Simulation summary

Formula  Space group  System  Functional  Volume [Å³/atom]  experimental value
Mg2Zn3O5  R3m, #160  -  MACE-MPA-0 (machine-learned potential)  12.3  -
NaCdPO4  I-4, #82  under biaxial strain of -3% in the (100) plane  DFT-LDA  14.2  unstrained NaCdPO4 (Pna21): volume = 12.71 Å³/atom (diffraction)
MgCd3S2Se2  R-3m, #166  -  r2SCAN meta-GGA  21.0  -
dolomite CaMgC2O6  R-3, #148  -  HSE06 hybrid DFT  10.7  volume = 10.69 Å³/atom (diffraction)
Ba2In2O5  P4/mmm, #123  -  SevenNet-l3i5 (machine-learned potential)  17.2  Ba2In2O5 (Ima2): volume = 16.97 Å³/atom (diffraction)
HfAg5  P4/mmm, #123  -  HSEsol  17.6  -
SnSi8C  R3m, #160  -  r2SCAN+SOC  19.4  -
ZrAl3-type Pd3In  I4/mmm  -  optB88-vdW  16.4  -